compound; space group; method; result; experiment
Ba2Nd2Cu2Ti2O11; P4/mmm; r2SCAN+U; volume 12.8 Å³ per atom; volume = 12.70 Å³/atom (diffraction)
CoIr2Pd; R-3m; r2SCAN; "nearest neighbours (Co–Ir) 2.57 Å; nearest neighbours (Pd–Pd) 2.69 Å"; -
CsH2TeCl8; P-1; r2SCAN+rVV10; resistivity times mean free path along worst axis 419 ×10⁻¹⁶ Ω m²; -
TaWMo2; P4/mmm; r2SCAN; mean interband ε2 from 800 to 2500 nm 27; -
Pd3Ga2; R-3m; r2SCAN; "absorption of a small sphere in water (400 to 700 nm) 25 μm²/μm³; absorption of a small sphere in water (700 to 1350 nm) 4.3 μm²/μm³"; -
Ta2VRu5; Pbam; r2SCAN; "field gradient Vzz (Ta) -4.91 ×10²¹ V/m²; field gradient's asymmetry (Ta) 0.98; quadrupole coupling size (Ta) 376 MHz; highest NQR line (Ta) 72.2 MHz; field gradient Vzz (V) 3.43 ×10²¹ V/m²; field gradient's asymmetry (V) 0.60"; -
Ca3Au2Zn2As4; P-3m1; r2SCAN; "absorption of a small sphere in water (400 to 700 nm) 7.6 μm²/μm³; absorption of a small sphere in water (700 to 1350 nm) 2.5 μm²/μm³"; -
C5H6F6O2; P1; r2SCAN+rVV10; theoretical band gap 6.34 eV; -
Ca3Mg5Si8O24; P1; r2SCAN; "gap slope with pressure 60.4 meV/GPa; theoretical gap slope with log volume -6.20 eV; hydrostatic bulk modulus 103 GPa"; -
Nb2PtTe6; C2/m; r2SCAN+rVV10; "field gradient Vzz (Nb) 3.80 ×10²¹ V/m²; field gradient's asymmetry (Nb) 0.25; quadrupole coupling size (Nb) 29.4 MHz; highest NQR line (Nb) 4.88 MHz"; -
Y2RuCu; Fm-3m; r2SCAN; "permittivity at 633 nm (ε1) -3.6; permittivity at 633 nm (ε2) 16"; -
thorium monoselenide (ThSe); Pm-3m; r2SCAN; nearest neighbours (Th–Se) 3.17 Å; -
Ba4Mg3Ga; P4/mmm; r2SCAN; "permittivity at 633 nm (ε1) -3.2; permittivity at 633 nm (ε2) 13"; -
Ba3Ti20O40; C2/m; r2SCAN+U; density 4.36 g/cm³; -
Sc4MoAl3; I4/mmm; r2SCAN; "absorption of a small sphere in water (400 to 700 nm) 10 μm²/μm³; absorption of a small sphere in water (700 to 1350 nm) 5.6 μm²/μm³"; -
YScMg4Zn2; P-4m2; r2SCAN; resistivity times mean free path along worst axis 15.3 ×10⁻¹⁶ Ω m²; -